First-principles data

Zn3PAs (space group Cmme), at 4 GPa by r2SCAN -> calculated Eg 0.00 eV
cubic potassium hexachlorotellurate by HSE06@PBE -> calculated Eg 3.19 eV
cubic Ba₂BiTaO₆ by HSE06@PBE -> calculated Eg 3.87 eV [experimental value: Ba2BiTaO6 (R-3): band gap = 3.2 eV (film, 40 nm, optical absorption)]
palladium ditelluride (space group Pa3̄, #205) by LAK -> calculated Eg 0.00 eV [experimental value: PdTe2 (C6, P-3m1): band gap = 0 eV (a metal, no gap)]
ordered W₀.₅Mo₀.₅O₃ (space group P2₁/m, #11), (001) biaxial strain, ε = +2% by PBE0@PBE -> calculated Eg 3.70 eV
cuprous chromite (space group C2/m, #12) by LDA+U -> calculated Eg 1.91 eV [experimental value: CuCrO2 (R-3m): band gap = 3.2 eV]
Ru₂IrNi (space group P2/m, #10), at 20 GPa by PBE -> calculated Eg 0.00 eV
ordered W₀.₂₅Mo₀.₇₅Se₀.₅Te₁.₅ (space group Pm, #6), (001) biaxial strain, ε = -0.5% by rev-vdW-DF2 -> calculated Eg 0.74 eV
W₂MoO₉ (space group Cmmm, #65), at 2.5 GPa by PBE -> calculated Eg 0.29 eV
ordered Sc₀.₁₂₅Ga₀.₅Al₀.₃₇₅N (space group Pm, #6), -2% [100] uniaxial strain by PBEsol -> calculated Eg 2.64 eV
ordered Mg₀.₅Zn₀.₅Te (space group P3m1, #156), ε_biax = +1.6% in the (0001) plane, all other strains zero by HSE03 -> calculated Eg 1.92 eV
Ti₂V₂Si₃Ni (space group Pm, #6) by r2SCAN -> calculated Eg 0.00 eV
rock-salt calcium telluride by r2SCANh+D4+SOC -> calculated Eg 2.22 eV [experimental value: optical gap = 4.1 eV]
VSe (space group Cmcm) by HSE06 -> calculated Eg 2.22 eV
ordered Ge₀.₂₅Si₀.₇₅O₂ (space group C2/m, #12) by HSE06 -> calculated Eg 5.81 eV
MgGeO₂ (space group P4mm, #99) by rev-vdW-DF2 -> calculated Eg 1.20 eV
Cd8S5Se3 (space group Pm), -0.5% uniaxial strain along [001] by PBE+D3(BJ) -> calculated Eg 1.12 eV
GeZr₂NbO₈ (space group P4̄m2, #115), in the unit cell of HfZr₂NbO₈ by PBE -> calculated Eg 0.00 eV
trigonal GST-147, (0001) biaxial strain, ε = +0.5% by HSE06@PBE (remark: doubtful: the step to a band edge, which was taken from another method's bands, may not hold here) -> calculated Eg 0.22 eV [experimental value: GeSb4Te7 (amorphous): optical gap = 0.5 eV (film, optical transmission)]
V₂MnCo (space group P4/mmm, #123) by vdW-DF-cx -> calculated Eg 0.00 eV
Ca₃SbPO₈ (space group R3m, #160) by HSE06@PBE -> calculated Eg 4.92 eV
Ga₂AlP₃ (space group Imm2, #44) by LDA -> calculated Eg 1.47 eV
KInP₂S₇ (space group C2, #5) by PBE -> calculated Eg 2.14 eV
YScAl2O6 (space group P21/c) by PBE0+D3(BJ) -> calculated Eg 5.72 eV
ZrSiC₂ (space group P6₃mc, #186), (0001) biaxial strain, ε = -0.75% by LDA -> calculated Eg 0.75 eV
cubic perovskite lithium barium fluoride by PBEsol -> calculated Eg 6.59 eV [experimental value: optical gap = 10.08 eV (single crystal, VUV absorption edge)]
Al3InN4 (space group Pm-3m) by HSE06 -> calculated Eg 3.36 eV
Ba₂C (space group R3̄m, #166) by rSCAN -> calculated Eg 0.00 eV
KSn₂ (space group Fd3̄m, #227) by PBE+D3(BJ) -> calculated Eg 0.00 eV
cubic strontium titanate by HSE06 -> calculated Eg 3.42 eV [experimental value: band gap = 3.2 eV (powder, photoelectrochemical photocurrent spectrum)]
AuP₂SbSe₆ (space group C2, #5), in the unit cell of AgP₂SbSe₆ by LDA -> calculated Eg 1.04 eV
SbFeO₃ (space group R3m, #160) by LAK (remark: doubtful: so small a gap may close between the k-points) -> calculated Eg 0.03 eV